Calculations on MgV2O4 [I41/amd] (at 5 GPa) with CAM-B3LYP yield a magnetization M of 0.00 μB per atom.

With r2SCAN, we obtain for Co8NiAg [P3m1] (+3% biaxial strain in the (11-20) plane) a magnetization M of 1.49 μB per atom.

With r2SCAN+rVV10, we obtain for OsS2Br12 [C2/m] a magnetization M of 0.13 μB per atom.

Calculations on L10 PtFe [P4/mmm] (+0.8% biaxial strain in the (001) plane) with PBEsol (remark: not the ground state) yield a magnetization M of 0.00 μB per atom. Experimentally, unstrained PtFe (P4/mmm) has a net moment of 1.7 μB/atom.

With TM, we obtain for Sr2FeZnO6 [Fm-3m] a magnetization M of 0.40 μB per atom.

Calculations on Co2AlSn [Cmcm] with r2SCAN yield a magnetization M of 0.35 μB per atom.

Calculations on LaCoGe [P4/nmm] (-1.5% biaxial strain in the (001) plane) with mBEEF yield a magnetization M of 0.11 μB per atom.

With LDA, we obtain for NpCo2Si2 [I4/mmm] (remark: not the ground state) a magnetization M of 0.72 μB per atom.